First-principles data

With r2SCAN, we obtain for a carbon substitutional on nitrogen (C(N)) in trigonal ordered Hf0.5Ti0.5N in P-3m1 (25% C) a lattice constant a of 3.115 Å, a lattice constant c of 5.356 Å, a mean distance from the doped site to its 6 nearest neighbours of 2.239 Å and a change in volume per atom of 2.456 %. Calculations on neutral antisite tellurium on the selenium sublattice (Te(Se)) (site 3 of 3) in trigonal ordered MoSe1.5Te0.5 in P3m1 (24-atom cell, from the pure elements) with PBE+D3(BJ) yield a defect formation energy of 0.67 eV. With PBE, we obtain for Ge3Si5 in R3m a lattice constant a of 3.936 Å and a lattice constant c of 38.52 Å. With PBE, we obtain for a free-standing 2D crystal of BiSb3Te6 an electron affinity of 4.38 eV. Calculations on a free-standing 2D crystal of orthorhombic ordered Sn0.5Ge0.5Se in Pmc2_1 (5 layers) with rVV10 yield a mean distance to the nearest neighbour of 2.681 Å, a height between the outermost atoms of 25.90 Å and a mean spacing of the layers of 5.765 Å. With PBEsol, we obtain for orthorhombic SnS in Pnma a lattice constant a of 11.12 Å, a lattice constant b of 3.986 Å, a lattice constant c of 4.228 Å, a density of 5.346 g/cm³, a mean distance to the nearest neighbour of 2.628 Å and a shortest distance between two atoms of 2.628 Å. When it is measured, a = 3.98, b = 4.33, c = 11.18 Å (orthorhombic layered, on the paper's own axes) and the density is 5.22 g/cm³ (herzenbergite). With PBEsol, we obtain for a free-standing 2D crystal of ordered GaSe0.625Te0.125S0.25 a hole mass (harmonic mean over directions) of 0.244 m_e and an energy of mixing from Ga8Se5S3 and Ga8Se5Te3 as such sheets of 3.878 meV/atom. Calculations on a (100)-oriented surface of MnP-type CoP (7.5 Å film) with PBEsol yield a surface energy of 2.41 J/m2.